Q: What does DFT (PBEsol) give for Zr3VRu4 [Im-3m]?
A: The mean density of states in a window of roughly ±0.4 eV centred on EF is 0.934 states/eV per atom, the spin polarization near EF is 26.78 %, the Voigt–Reuss–Hill shear modulus is 81.07 GPa, the Young's modulus E in the Hill approximation is 215.3 GPa, the highest phonon frequency at q = 0 for the cell used in the calculation is 254.9 1/cm and the maximum local spin moment is 0.590 μ_B.

Task: estimate the TM result for Cu3In [I4/mmm].
Answer: mean density of states in a window of roughly ±0.2 eV centred on EF 0.274 states/eV per atom and Fermi velocity averaged over the Fermi surface 12.21 10⁵ m/s

Task: estimate the r2SCAN+D4 result for Na8SF6 [R-3] (remark: doubtful).
Answer: hole eff. mass (directional harmonic avg.) 8.829 m_e

Q: What does DFT (PBEsol) give for LiMgAgTe2 [I-4m2]?
A: The lowest optical-branch frequency at the BZ center (negative for an imaginary mode) is -125.2 1/cm.

Task: estimate the r2SCAN+SOC result for MgYZn2In [F222].
Answer: calculated energy band gap 0.00 eV

Q: What does HSE06+BSE give for Lu2VAsO8 [I-4m2] (remark: doubtful)?
A: The Eb (lowest direct exciton) is 1.674 eV, the optical gap (lowest bright exciton) is 3.910 eV and the refractive index at λ = 589 nm from the Bethe–Salpeter equation is 2.042.

Task: estimate the HSE06 hybrid DFT result for wurtzite InP (+1.5% strain along the [1-100] axis, no transverse cell relaxation).
Answer: calculated energy band gap 1.36 eV
Measurements on InP (P63mc) find a band gap of 1.42 eV (nanostructure, 300 K, photoluminescence).

Task: estimate the DFT (PBEsol) result for BaSrBi10 [C2/m] (strained +2.25% in shear between [010] and [100]) (remark: without LO-TO splitting).
Answer: maximum zone-center phonon frequency (no LO-TO splitting) 120 1/cm